First-principles data

* tetragonal NaBr in P4_2/mnm: HSE06+BSE binding energy of the lowest zero-momentum exciton 1.228 eV, energy of the lowest optically active exciton 4.197 eV, 589 nm refractive index with excitonic contributions included 1.748; vs experiment: NaBr (Fm-3m): refractive index = 1.6412 (at 589.3 nm); NaBr (phase not stated): exciton binding energy = 0.449 eV (single crystal, 85 K, n=1, hydrogenic series fit, exciton series)